DFT results

formula & space group & functional & volume per atom [Å^3/atom] & lab value \\
\hline
Ba₂CuInS₄ & P-4m2 & r²SCAN & 30 & - \\
CuFe2O4 & P-1 & r²SCAN+U & 11 & - \\
Co₂O₅P & I4₁/amd & r²SCAN+U & 11 & - \\
BaY2SnSe6 & P21/m & r²SCAN & 28 & - \\
AlLa₃O₉Sc₂ & P-1 & r²SCAN & 12 & - \\
phosphorus oxynitride (PON) & C2 & r²SCAN & 10 & - \\
H₄NdPd₃ & Imm2 & HSE06+D3 & 10 & - \\
iron monoboride (FeB) & Cmcm & GGA-PBEsol & 8 & FeB (Pnma): volume 8.23 Å³/atom (300 K, diffraction) \\